Cu6Sn (space group R-3m) was studied in DFT-r2SCAN, where its volume equals 13 Å³ per atom. ZnBeS2 (space group R3m) was studied in DFT-r2SCAN, where its volume equals 17 Å³ per atom. Within DFT-r2SCAN, WFe (space group P63/mmc) is found to have a volume of 14 Å³ per atom. AlCu2O4Sc (space group No. 11) was studied in DFT-r2SCAN, where its volume equals 11 Å³ per atom. HfSn2O6 (space group Pnnm) was studied in r2SCAN+rVV10, where its volume equals 12 Å³ per atom. Bi2PtO6 (space group P212121) was studied in r2SCAN+rVV10, where its volume equals 14 Å³ per atom. Within DFT-r2SCAN, N3WY (space group No. 161) is found to have a volume of 12 Å³ per atom. Lu4O5 (space group No. 108) was studied in DFT-r2SCAN, where its volume equals 15 Å³ per atom. Ga2HfO3 (space group No. 14) was studied in DFT-r2SCAN, where its volume equals 14 Å³ per atom. ordered Sc0.75Al0.25N (space group No. 166) was studied in DFT-r2SCAN, where its volume equals 11 Å³ per atom. Within r2SCANh, Ba13Se9S3 (space group R3) is found to have a volume of 37 Å³ per atom. Within DFT-r2SCAN, Co4Hf3Ru2Sn3 (space group No. 139) is found to have a volume of 16 Å³ per atom. FeInO3 (space group No. 33) was studied in DFT-r2SCAN, where its volume equals 12 Å³ per atom. Experimentally, FeInO3 (P63/mmc) has a volume of 11.67 Å³/atom (296 K, diffraction). Within r2SCAN+rVV10, (O2)Al2F8 (space group I41) is found to have a volume of 10 Å³ per atom. CrGa4N4V7 (space group No. 6) was studied in DFT-r2SCAN, where its volume equals 12 Å³ per atom. Au2CaMo4 (space group No. 51) was studied in DFT-r2SCAN, where its volume equals 18 Å³ per atom. Within DFT-r2SCAN, Cu3HfO5 (space group No. 1) is found to have a volume of 11 Å³ per atom. As2Cu2MnO8Zn (space group No. 1) was studied in r2SCAN+U, where its volume equals 14 Å³ per atom. Ba2CrMn3P4 (space group P42/mcm) was studied in DFT-r2SCAN, where its volume equals 21 Å³ per atom. Within r2SCAN+rVV10, CdGaTe2I (space group Cm) is found to have a volume of 34 Å³ per atom. Cs4Fe3MnO8 (space group No. 84) was studied in DFT-HSE06, where its volume equals 19 Å³ per atom. Be2CoAl3O8 (space group P21/c) (no spin) was studied in r2SCAN+U, where its volume equals 8 Å³ per atom. Within DFT-HSE06, GaO6RuSr2 (space group No. 221) is found to have a volume of 12 Å³ per atom. Mo6N6Zn (space group No. 225) was studied in DFT-r2SCAN, where its volume equals 11 Å³ per atom. Within DFT-r2SCAN, Ba2Au (space group P4/mmm) is found to have a volume of 48 Å³ per atom. Within r2SCAN+rVV10, ZnSi2O5 (space group P21/c) is found to have a volume of 12 Å³ per atom. Within DFT-r2SCAN, Mo2N4Zr (space group No. 57) is found to have a volume of 11 Å³ per atom. MgNi2Ti (space group No. 225) was studied in DFT-r2SCAN, where its volume equals 13 Å³ per atom. Within DFT-r2SCAN, Cr3Ni3Pd (space group No. 123) is found to have a volume of 12 Å³ per atom. Sn2VO3(BO3) (space group P-1) was studied in r2SCAN+rVV10, where its volume equals 12 Å³ per atom. Sn2VO4F (space group Pbca) was studied in r2SCAN+rVV10, where its volume equals 13 Å³ per atom. Si5Y (space group No. 1) was studied in DFT-r2SCAN, where its volume equals 21 Å³ per atom.